corundum-type Ga2O3 by PBE+D3 => calculated widest gap near the Fermi level 2.667 eV, calculated gap between filled and empty levels 2.667 eV; vs lab value: band gap = 5.1 eV (α, corundum)
Ba2F2BrCl (space group P4mm), neutral H interstitial, 24-atom cell by r2SCAN meta-GGA (remark: doubtful) => calculated widest gap near the Fermi level 2.628 eV
copper indium aluminum oxide Cu3In2AlO6, thin (100)-oriented layer, ca. 14 Å thick, in the ordered crystal's own setting, outermost O sites occupied by Se by r2SCAN meta-GGA => work function 4.76 eV
tetragonal Cr2Nb2CN (space group #99), (110) surface, 4.3 Å thin film by DFT (PBE) (remark: doubtful: it includes the strain energy of another functional's geometry) => surface energy 2.05 J/m²
monoclinic SnZrS2Se2 (space group #6), two-dimensional (2D) nanosheet, 3 ML by r²SCAN+rVV10 (remark: doubtful) => work function 6.30 eV
cubic ordered Ta0.5Nb0.5Cr2 (space group #216) by DFT (PBEsol) => lattice constant a 6.861 Å
monoclinic sodium beryllium oxide Na2Be2O3 (space group #14), (001) surface, 12.3 Å thin film by r2SCAN meta-GGA => ionization energy 4.84 eV
CaSnO3 (space group Pnma), (001) surface, 11.2 Å film by DFT-LDA => ionization energy 6.16 eV; vs lab value: CaSnO3 (Pnma): ionisation energy = 8.305 eV (film, 12 nm, in situ UPS)
triclinic ordered GaSe0.875S0.125 (space group #1), neutral Va_Ga (site 1 of 8), 32-atom simulation cell by PBE+D3 (remark: doubtful) => net spin moment of the cell 0.289 μB, largest spin moment on one atom 0.032 μB
rhombohedral ordered Sn0.2Ge0.2Si0.6 (space group #160) by r²SCAN+SOC => density of states within about 0.4 eV of the Fermi level 0.038 states/eV per atom
monoclinic ordered In0.75Ga0.25N (space group #6) by optB88-vdW => calculated gap between filled and empty levels 0.000 eV
rock-salt MgS, (110) surface, 9.2 Å thin film by HSE06@PBE => ionization energy 5.64 eV
tetragonal GeO2 by DFT (PBE) => calculated widest gap near the Fermi level 1.255 eV, calculated gap between filled and empty levels 1.255 eV; vs lab value: band gap = 4.68 eV (rutile, 10 K, optical absorption)
hexagonal sodium tin phosphide NaSnP (space group #186) by DFT (PBE) => volume 26.2 Å³ per atom
trigonal ordered Zr5Al0.5Ga0.5Sn3 (space group #162) by PET-MAD-S 1.6 (machine-learned potential) => formation energy -0.71 eV per atom
rhombohedral manganese sulfide MnS (space group #166), Cu_Mn, 1 in every 14 substituted by DFT (PBEsol) => net spin moment of the cell 4 μB, largest spin moment on one atom 4.015 μB
tetragonal ZrO2, (100) surface, 10.8 Å thin film by LAK => ionization energy 6.13 eV
orthorhombic cobalt boride CoB (space group #62), (100) surface, 12.7 Å thin film by DFT (PBE) (remark: doubtful: it includes the strain energy of another functional's geometry) => surface energy 3.04 J/m²
Zn4SSeTe2 (space group Cm) by r2SCAN meta-GGA => electron effective mass 0.13 electron masses
monoclinic Y3LaGe2I4 (space group #6) by PBEsol0 => calculated band gap 1.20 eV
trigonal ordered ZnS0.75Se0.25 (space group #156), (11-20) surface, 9.5 Å thin film by PBE+D3 (remark: doubtful: it includes the strain energy of another functional's geometry) => surface energy 0.61 J/m²
ThCoGa4 (space group Cmcm), (110) surface, 8.0 Å film by r2SCAN meta-GGA => density of states within about 0.2 eV of the Fermi level 0.573 states/eV per atom
trigonal beryllium bromide BeBr2 (space group #152), neutral Br_i, 27-atom simulation cell by DFT (PBE) => net spin moment of the cell 1 μB, largest spin moment on one atom 0.346 μB
orthorhombic NbZr2CN2 (space group #44), (010) surface, 4.5 Å thin film by DFT-LDA => work function 3.11 eV